First-principles data

Ac3O4I (P4/mmm), neutral Xe interstitial, 32-atom cell
functional: HSE
calculated max. energy gap near EF: 3.709 eV
calculated HOMO-LUMO gap: 3.709 eV

chalcopyrite AlAgSe₂, P_Al, 1 of 8 replaced
functional: optPBE-vdW
calculated max. energy gap near EF: 0.866 eV
calculated HOMO-LUMO gap: 0.866 eV
expt.: undoped AlAgSe2 (I-42d): band gap 2.5 eV

Au2BrI (Cmme)
functional: DD-r²SCANH
calculated max. energy gap near EF: 2.735 eV
calculated HOMO-LUMO gap: 2.735 eV

Mg2SeTe (R3m)
functional: HSE
calculated max. energy gap near EF: 2.608 eV
calculated HOMO-LUMO gap: 2.608 eV

NaIO₃ (Pnma, no. 62), V_Na×, 40 atoms per supercell
functional: r²SCAN0
remark: doubtful
calculated max. energy gap near EF: 3.505 eV

TaO₂F (Ima2, no. 46), substitutional vanadium impurity at the Ta site, 1 of 8 replaced
functional: GGA-PBEsol
calculated max. energy gap near EF: 2.110 eV
calculated HOMO-LUMO gap: 2.110 eV
expt.: undoped TaO2F (Pm-3m): optical gap 4.1 eV (powder, diffuse reflectance)

MgP₂ (P4₃2₁2, no. 96), Ca_Mg, 1 of 16 replaced
functional: r²SCAN0
calculated max. energy gap near EF: 2.815 eV
calculated HOMO-LUMO gap: 2.815 eV

tetragonal VLaO₄ (I4₁/amd, no. 141)
functional: HISS
calculated max. energy gap near EF: 5.433 eV
calculated HOMO-LUMO gap: 5.433 eV
expt.: VLaO4 (P21/c): optical gap 3.4 eV (roughly, from a Tauc plot that assumes an indirect gap, at room temperature, by diffuse reflectance, on a polycrystal)

FeRb₂Se₂O₆ (R3̄m, no. 166), V_Se×, 44 atoms per supercell
functional: HSE
remark: doubtful
calculated max. energy gap near EF: 1.211 eV

Co₄B₆O₁₃ (I4̄3m, no. 217), Cu_Co, 1 of 8 replaced
functional: r²SCAN+rVV10
remark: not the ground state
calculated max. energy gap near EF: 1.386 eV
calculated HOMO-LUMO gap: 0.046 eV

bridgmanite (MgSiO3) (Pnma), Ge substituting for Mg, 1 in 8
functional: HSE
calculated max. energy gap near EF: 5.201 eV
calculated HOMO-LUMO gap: 5.201 eV
expt.: undoped MgSiO3 (enstatite, Pbca): band gap 8.8 eV (300 K, normal-incidence specular reflectance)

Ag2CuAsS4 (I-4), Hg substituting for Ag (site 1 of 2), 1 in 8
functional: HSE
remark: doubtful
calculated max. energy gap near EF: 0.915 eV

Ca₂KRbSb₂ (P4mm, no. 99)
functional: HSE
calculated max. energy gap near EF: 2.119 eV
calculated HOMO-LUMO gap: 2.119 eV

low cristobalite (SiO₂)
functional: SCAN0
calculated max. energy gap near EF: 8.439 eV
calculated HOMO-LUMO gap: 8.439 eV
expt.: SiO2 (quartz, P3121): band gap 9.0 eV (approximate)

CaLu2Po4 (P2/m)
functional: GGA-PBEsol
calculated max. energy gap near EF: 0.223 eV
calculated HOMO-LUMO gap: 0.223 eV

MgPb7Se8 (P-1), neutral Pb-on-Se antisite (site 3 of 4), 32-atom cell
functional: HSE
calculated max. energy gap near EF: 0.298 eV
calculated HOMO-LUMO gap: 0.298 eV
total spin magnetic moment of the cell: 2 Bohr magnetons
largest on-site spin moment: 0.453 Bohr magnetons

CsSr2Nb3O10 (P4/mmm), Mo substituting for Nb (6-fold site), 1 in 6
functional: HSE
calculated max. energy gap near EF: 1.169 eV
calculated HOMO-LUMO gap: 0.000 eV

MgCu2P2O8 (P1), Sb substituting for P (site 2 of 2), 1 in 8
functional: HSE
remark: doubtful
calculated max. energy gap near EF: 3.669 eV

YNbO4 (P2/c), Zr substituting for Nb, 1 in 4
functional: PBE0
calculated max. energy gap near EF: 4.260 eV
calculated HOMO-LUMO gap: 1.175 eV
total spin magnetic moment of the cell: 1 Bohr magnetons
largest on-site spin moment: 0.359 Bohr magnetons
expt.: undoped YNbO4 (C2/c): band gap 4.1 eV

NbZr₂LaO₈ (C2, no. 5)
functional: TM
calculated max. energy gap near EF: 3.626 eV
calculated HOMO-LUMO gap: 3.626 eV

Ba₃SiO₅ (I4/mcm, no. 140), Ge_O (next to 6 Ba), 1 of 20 replaced
functional: rVV10
calculated max. energy gap near EF: 1.438 eV
calculated HOMO-LUMO gap: 0.000 eV

ilmenite-type TiZnO₃
functional: r²SCAN+rVV10
calculated max. energy gap near EF: 3.473 eV
calculated HOMO-LUMO gap: 3.473 eV
expt.: band gap 3.1 eV

alpha-As₂Te₃ (C2/m, no. 12)
functional: HSE
calculated max. energy gap near EF: 0.779 eV
calculated HOMO-LUMO gap: 0.779 eV
expt.: band gap 1.0 eV (298 K)

Ag2In2SiSe6 (Cc)
functional: BLYP
calculated max. energy gap near EF: 0.568 eV
calculated HOMO-LUMO gap: 0.568 eV
expt.: optical gap 1.68 eV (single crystal, 300 K, at fixed absorption level 300 cm-1, optical transmission)